Calculated properties

PET-OMat-S (machine-learned potential) run on orthorhombic W2C, +1.6% [001] uniaxial strain finished: mean atomic volume = 13 Å3/atom
LDA run on PtNiSi (space group P3m1) (remark: doubtful: it includes the strain energy of another functional's geometry) finished: E_form = -0.5 eV atom⁻¹
r²SCAN run on Ta3Ga (space group Pm-3n) finished: density ρ = 14.75 g/cm3, avg. NN distance rNN = 2.659 Å, cell parameter a = 5.167 Å, mean distance between the tantalum site and the 14 closest atoms = 3.002 Å
PBE run on α-GeTe (space group R3m), -1.6% biaxial strain in the (0001) plane finished: mean atomic volume = 27 Å3/atom; vs expt.: unstrained GeTe (Fm-3m): volume = 27.16 Å³/atom (diffraction)
PBE+D3(BJ) run on Ga2Al4PAs5 (space group P3m1) finished: calculated Eg = 1.1 eV
SevenNet-l3i5 (machine-learned potential) run on plattnerite (PbO2), [001] axis strained by -3%, remaining dimensions unchanged (remark: without LO-TO splitting) finished: highest phonon wavenumber at q = 0 (without LO–TO splitting) = 583 cm^-1; vs expt.: unstrained PbO2 (P42/mnm): highest zone-centre phonon = 653 cm⁻¹ (Raman)
PBE run on CuAu-ordered Ga2PAs (space group P-4m2), -0.5% [001] uniaxial strain finished: mean atomic volume = 23 Å3/atom
MACE-MPA-0 (machine-learned potential) run on Na2NbBiO6 (space group R3) finished: softest optical mode frequency at q = 0 (negative if unstable) = 108.3 cm^-1
LDA run on CuGaO2 (space group P3m1) finished: DOS within ~0.2 eV of EF = 0.398 states/eV per atom, mean Fermi velocity ⟨vF⟩ = 1.241 10⁵ m/s
PBE+U run on CaCo2Si2O8 (space group P1) finished: E_form = -2.5 eV atom⁻¹
r²SCAN run on C54 TiSi2 (space group Fddd), at 9 GPa finished: DOS within ~0.2 eV of EF = 0.327 states/eV per atom, Tm = 2142 K; vs expt.: TiSi2 (C54 orthorhombic, Fddd) at ambient pressure: melting point = 1540 °C
PBE run on Sn2CdTe3 (space group P-3m1), lattice parameters set to Sn2GeTe3 values finished: avg. NN distance rNN = 3.111 Å, mean distance between the cadmium site and the 6 closest atoms = 3.061 Å